Computed values

Within GGA-PBEsol, monoclinic ordered Zr$_{0.625}$Ti$_{0.375}$N [P2/m, No. 10] is found to have an electronic density of states near the Fermi level (within about 0.4 eV) of 0.367 states/eV per atom.

Within vdW-DF-C09, neutral rhodium on the calcium site in rhombohedral Ca$_{2}$Rh$_{3}$P [R$\bar{3}$m, No. 166] (24-atom cell) is found to have an electronic density of states near the Fermi level (within about 0.4 eV) of 0.712 states/eV per atom.

Within HSE, hexagonal Hf$_{5}$AgSn$_{3}$ [P6$_{3}$/mcm, No. 193] is found to have an electronic density of states near the Fermi level (within about 0.4 eV) of 0.527 states/eV per atom.

SrAg6Sn2 [P4/mmm] was studied in BEEF-vdW, where its electronic density of states near the Fermi level (within about 0.4 eV) equals 0.305 states/eV per atom.

A neutral native palladium interstitial in monoclinic PdAgF$_{4}$ [P2$_{1}$/c, No. 14] (24-atom cell) was studied in HSE (remark: doubtful: the average over energy may be far from the value at the Fermi level itself, and can even change the other way), where its electronic density of states near the Fermi level (within about 0.4 eV) equals 0.126 states/eV per atom.

A neutral nitrogen-site vacancy in hexagonal Ca$_{3}$N [P6$_{3}$/mcm, No. 193] (24-atom cell) was studied in DFT-LDA, where its electronic density of states near the Fermi level (within about 0.4 eV) equals 0.705 states/eV per atom.

monoclinic Pd$_{2}$Au$_{2}$Cu [C2/m, No. 12] was studied in HSE03, where its electronic density of states near the Fermi level (within about 0.4 eV) equals 0.276 states/eV per atom.

trigonal Ca$_{2}$IrZn$_{6}$ [P$\bar{3}$m1, No. 164] was studied in r²SCAN, where its electronic density of states near the Fermi level (within about 0.4 eV) equals 0.349 states/eV per atom.

orthorhombic CaIrO$_{3}$ [Cmcm, No. 63] was studied in rMS-RPBEl, where its electronic density of states near the Fermi level (within about 0.4 eV) equals 0.423 states/eV per atom, its spin polarization around the Fermi energy equals -18.02 % and its maximum local spin moment equals 0.500 μ_B.

Within HSE, Pt substituting for Au (site 1 of 3) in Sr2Au4InSi3 [P-4m2] (25% Pt) is found to have an electronic density of states near the Fermi level (within about 0.4 eV) of 0.337 states/eV per atom.

Within r²SCAN, a neutral germanium-site vacancy in hexagonal Zr$_{4}$GaGeC$_{2}$ [P$\bar{6}$m2, No. 187] (32-atom cell) is found to have an electronic density of states near the Fermi level (within about 0.4 eV) of 0.387 states/eV per atom.

A hafnium-for-yttrium substitution in orthorhombic Y$_{2}$CoIn$_{8}$ [Cmmm, No. 65] (1 in 6) was studied in r²SCAN+rVV10+SOC, where its electronic density of states near the Fermi level (within about 0.4 eV) equals 0.379 states/eV per atom.

Within BEEF-vdW, orthorhombic B$_{4}$AlSb$_{3}$As$_{2}$ [Imm2, No. 44] is found to have an electronic density of states near the Fermi level (within about 0.4 eV) of 0.094 states/eV per atom.

A manganese-for-nickel substitution in L12 Ni$_{3}$Fe [Pm$\bar{3}$m, No. 221] (1 in 24) was studied in BEEF-vdW, where its electronic density of states near the Fermi level (within about 0.4 eV) equals 0.887 states/eV per atom, its spin polarization around the Fermi energy equals -59.77 %, its total spin moment m$_{s}$ of the cell equals 40.28 μ_B and its maximum local spin moment equals 3.094 μ_B.

Within r²SCAN+SOC, a phosphorus-for-selenium substitution (3-fold site) in rhombohedral LaRh$_{6}$Se$_{8}$ [R$\bar{3}$, No. 148] (1 in 16) is found to have an electronic density of states near the Fermi level (within about 0.4 eV) of 0.432 states/eV per atom.

Within rSCAN, a gallium-for-aluminum substitution (site 2 of 3) in monoclinic Ru$_{6}$Al$_{5}$P [C2/m, No. 12] (1 in 10) is found to have an electronic density of states near the Fermi level (within about 0.4 eV) of 0.554 states/eV per atom.

Within r²SCAN+D3(BJ), a tantalum-for-hafnium substitution (next to 3 Se and 3 Te) in trigonal Hf$_{3}$TiSe$_{4}$Te$_{4}$ [P3m1, No. 156] (1 in 9) is found to have an electronic density of states near the Fermi level (within about 0.4 eV) of 0.358 states/eV per atom.

Within r²SCAN, a neutral Au-on-Sc antisite (site 2 of 2) in ScAuSi [P-6m2] (24-atom cell) (remark: doubtful: the average over energy may be far from the value at the Fermi level itself, and can even change the other way) is found to have an electronic density of states near the Fermi level (within about 0.4 eV) of 0.274 states/eV per atom.

Within r²SCAN, Pb substituting for Al (site 1 of 3) in Ni4AuAl3 [P4/mmm] (1 in 12) is found to have an electronic density of states near the Fermi level (within about 0.4 eV) of 0.478 states/eV per atom.

tetragonal Ba$_{2}$YAg$_{3}$Bi$_{4}$ [P$\bar{4}$m2, No. 115] was studied in r²SCAN+D3(BJ), where its electronic density of states near the Fermi level (within about 0.4 eV) equals 0.408 states/eV per atom.

Within GGA-PBEsol, trigonal YScPd [P31m, No. 157] is found to have an electronic density of states near the Fermi level (within about 0.4 eV) of 1.081 states/eV per atom.

hexagonal Mn$_{3}$Sn [P6$_{3}$/mmc, No. 194] was studied in TM, where its electronic density of states near the Fermi level (within about 0.4 eV) equals 0.881 states/eV per atom, its spin polarization around the Fermi energy equals 11.19 % and its maximum local spin moment equals 1.700 μ_B. Experiment gives it an ordered moment of 3 μB (for Mn, by neutron diffraction).

Within GGA-PBEsol, Zr5Sn3C [P63/mcm] is found to have an electronic density of states near the Fermi level (within about 0.4 eV) of 0.551 states/eV per atom.

A magnesium-for-aluminum substitution in Heusler NbRu$_{2}$Al (1 in 8) was studied in r²SCAN, where its electronic density of states near the Fermi level (within about 0.4 eV) equals 0.245 states/eV per atom.